We ran DFT-r2SCAN on Pr7Li8Ge10 in Cmmm and found that its atomic volume is 21 Å3/atom. When it is measured, the volume is 20.47 Å³/atom (200 K, diffraction).
We ran r2SCAN+rVV10 on PuAgBr4 in C2/m and found that its formation energy is -1.4 eV per atom.
We ran r2SCAN+U on FeCaNa2Cl6 in P1 and found that its atomic volume is 24 Å3/atom.
We ran r2SCAN+rVV10 on PuCl2F2 in Cmmm and found that its calculated band gap is 1.4 eV.
We ran DFT-r2SCAN on NbHfSi in P4/nmm and found that its nearest-neighbour Nb–Nb distance is 2.68 Å, its Nb–Si nearest-neighbor distance is 2.72 Å and its Hf–Si nearest-neighbor distance is 2.75 Å.
We ran r2SCAN shifted to the HSE06 gap + spin-orbit coupling on Fr3Ca2I2Cl5 in I4/mmm and found that its n(E ⊥ c) at 589 nm is 1.78 and its RI at 589 nm (along c) is 1.80.
When Ti3Zn2O8 in C2/m is calculated with DFT-r2SCAN, the electric field gradient Vzz at Zn is 3.75 ×10²¹ V/m², the (Vxx − Vyy)/Vzz at the Zn site is 0.20, the Zn quadrupolar coupling constant CQ (absolute value) is 11.1 MHz and the highest ν_NQR(Zn) is 3.29 MHz.
When LaPd4Sb2 in P42/mnm is calculated with DFT-r2SCAN, the La 5d PDOS at EF (states/eV/La atom) is 0.54, the La 4f PDOS at EF (states/eV/La atom) is 0.096, the Pd 4d PDOS at EF (states/eV/Pd atom) is 0.38, the Sb 5s PDOS at EF (states/eV/Sb atom) is 0.035 and the Sb 5p PDOS at EF (states/eV/Sb atom) is 0.55.
We ran DFT-r2SCAN on Ga3AuPt4Ca2 in P-4m2 and found that its number of electrons in occupied 5d states per Pt atom is 9.1, its occupied Pt 5d band center relative to the Fermi level is -3.43 eV, its number of electrons in occupied 5d states per Au atom is 9.7, its occupied Au 5d band center relative to the Fermi level is -4.72 eV, its number of electrons in occupied 4s states per Ga atom is 1.4 and its occupied Ga 4s band center relative to the Fermi level is -6.80 eV.
When NiTl2Na3O6 in C2/m is calculated with r2SCAN+U, the average Bader charge of Na is 0.87 e, the average Bader charge of Tl is 1.49 e, the average Bader charge of Ni is 1.43 e and the average Bader charge of O is -1.17 e.
We ran DFT-r2SCAN on Zn3PtPd2Zr3 in P-62m and found that its Pd quadrupolar coupling constant CQ (absolute value) is 208 MHz, its highest ν_NQR(Pd) is 62.4 MHz, its electric field gradient Vzz at Zn is 0.98 ×10²¹ V/m², its (Vxx − Vyy)/Vzz at the Zn site is 0.04, its Zn quadrupolar coupling constant CQ (absolute value) is 2.88 MHz and its highest ν_NQR(Zn) is 0.864 MHz.
We ran r2SCAN+rVV10 on SrBa3S4 in Cmmm and found that its effective electron mass in the b direction is 0.44 m₀, its me* along c is 0.48 m₀ and its me* along a is 0.48 m₀.
When Cs5Nb2S4Br9 in Immm is calculated with r2SCAN+rVV10, the number of electrons in occupied 5p states per Cs atom is 6.0, the occupied Cs 5p band centre relative to the VBM is -7.77 eV, the number of electrons in occupied 4d states per Nb atom is 3.9, the number of electrons in occupied 3p states per S atom is 4.2, the number of electrons in occupied 4p states per Br atom is 5.6 and the occupied Br 4p band centre relative to the VBM is -2.24 eV.
When Al2MgSc in P4/mmm is calculated with DFT-r2SCAN, the formation energy is -0.4 eV per atom.
We ran r2SCAN+U on CsK2CeI6 in R3 and found that its electron effective mass mn* (density of states) is 25 m₀, its CB effective density of states at room temperature is 3.2e+21 cm^-3, its energy difference from the first conduction band to the next with the same spin is 0.00 eV, its exchange splitting between the conduction band minima of the two spin channels is 0.90 eV, its density of states effective mass of holes is 18 m₀ and its effective density of states at the valence band edge at room temperature is 1.8e+21 cm^-3.
We ran r2SCAN shifted to the HSE06 gap on K3PaSi2O8 in P-3m1 and found that its direct optical absorption onset E_onset at 1 μm⁻¹ is 4.85 eV, its calculated onset energy in excess of the band gap Eg is 0.54 eV, its direct optical absorption onset E_onset at 10 μm⁻¹ is 4.90 eV, its 589 nm absorption coefficient due to k-conserving transitions is 0.00 per μm and its ideal solar conversion efficiency of a 0.5 micron thick PV cell without phonon-assisted absorption is 0.0 %.